Computed values

Within DFT (r2SCAN), ruthenium substituting for titanium in Ruddlesden-Popper distrontium titanate (1/5 substitution) is found to have a lattice constant a of 3.908 Å, a lattice constant c of 12.56 Å, a mean distance from the doped site to its 6 nearest neighbours of 1.982 Å and a change in volume per atom of 0.327 %. Within DFT (PBEsol), orthorhombic Rb2GeClBr3 (space group #71) is found to have a lattice constant a of 5.163 Å, a lattice constant b of 5.380 Å and a lattice constant c of 17.08 Å. LuFe2 (space group P63/mmc) was studied in DFT (PBEsol), where its lattice constant a equals 4.952 Å and its lattice constant c equals 8.085 Å. Nitrogen substituting for sulfur in trigonal Sn2TeS6 (space group #162) (1/18 substitution) was studied in r2SCAN+D3(BJ), where its lattice constant a equals 6.359 Å, its lattice constant c equals 5.910 Å, its mean distance from the doped site to its 3 nearest neighbours equals 2.109 Å and its change in volume per atom equals -2.961 %. trigonal ZnHgCdSe3 (space group #156) was studied in DFT (r2SCAN), where its lattice constant a equals 4.232 Å and its lattice constant c equals 20.93 Å. When Na2H4BO4Cl (P4/nmm) is measured, a = 7.26, c = 4.847 Å (diffraction). Within DFT (r2SCAN), Na2H4BO4Cl (space group P4/nmm) is found to have a lattice constant a of 7.222 Å and a lattice constant c of 4.799 Å. Within DFT (r2SCAN), rhombohedral MoV2HfO6 (space group #146) (remark: doubtful: two programs disagree under PBEsol) is found to have a lattice constant a of 4.987 Å and a lattice constant c of 14.98 Å. In the lab, Zr6FeSn2 (P-62m) shows a = 7.994, c = 3.465 Å (polycrystal, powder X-ray diffraction). Zr6FeSn2 (space group P-62m) was studied in DFT (r2SCAN), where its lattice constant a equals 8.003 Å and its lattice constant c equals 3.472 Å. Within DFT (r2SCAN), rhombohedral BaPbF6 (barium hexafluoroplumbate(IV)) (space group #148) is found to have a lattice constant a of 7.426 Å, a lattice constant c of 7.514 Å, a density of 6.364 g/cm³, a mean distance to the nearest neighbour of 2.174 Å and a shortest distance between two atoms of 2.086 Å. Within r2SCAN+D3(BJ), monoclinic ReMo4S8Se2 (space group #8) is found to have a lattice constant a of 5.545 Å, a lattice constant b of 16.01 Å, a lattice constant c of 6.472 Å, a density of 5.942 g/cm³, a mean distance to the nearest neighbour of 2.404 Å and a β of the conventional cell of 106.8 °. rhombohedral CaLiCl3 (space group #161) was studied in hybrid DFT (HSE06), where its lattice constant a equals 6.697 Å and its lattice constant c equals 18.30 Å. Within DFT (r2SCAN), hexagonal ordered Mg0.625Zn0.375 (space group #193) is found to have a lattice constant a of 7.979 Å and a lattice constant c of 5.552 Å.